Tl6PbI8 (R-3)
functional: r2SCAN+rVV10
atomic volume: 41.8 Å³/atom

Ho2HgO4 (C2/m)
functional: r²SCAN
atomic volume: 14.5 Å³/atom
observed: volume = 14.80 Å³/atom (diffraction)